Simulation summary

hawleyite (CdS) by PET-OMat-S (machine-learned potential) => volume per atom 26 Å3/atom; vs measured: volume = 24.81 Å³/atom (diffraction)
W₂RuPt (space group Pmmm) by PBEsol => softest optical mode frequency at q = 0 (negative if unstable) 103.9 1/cm, electron-phonon coupling parameter 0.401, mean free path of electrons at 300 K 8.866 nm
ZrVBr₆ (space group P3̄1m), at 1.5 GPa by PBEsol+DMFT => theoretical band gap Eg 1.4 eV
Sn₄SSe₇ (space group P3m1) by r2SCAN+rVV10 => formation energy from the elements -0.5 eV/atom